Crystal & Symmetry & Case & Functional & Volume [Å³ per atom] & measured \\
\hline
Zn$_4$Hg$_3$Se$_3$Te$_4$ & R3m & +2% biaxial strain in the (0001) plane & Stillinger-Weber (force field) & 28.3 & - \\
Pb3CdSSe3 & Imm2 & - & rVV10 & 28.2 & - \\
Ba$_3$Ga$_4$Ge$_2$ & C2/m & -1.5% biaxial strain in the (001) plane & r2SCAN & 27.5 & - \\
La$_2$CoRu$_2$Ni & C2/m & - & optPBE-vdW & 18.1 & - \\
Ta$_7$Pt$_6$ & R-3m & - & EAM (force field) & 17.3 & - \\
La$_5$CoSn & P4/mmm & -1.2% biaxial strain in the (001) plane & revTPSS & 28.2 & - \\
Ga$_4$Al$_2$As$_3$Bi$_3$ & P3m1 & - & SevenNet-0 (machine-learned potential) & 28.1 & - \\
SrO & Pm-3m & - & LDA & 14.1 & SrO (Fm-3m): volume 14.99 Å³/atom (diffraction) \\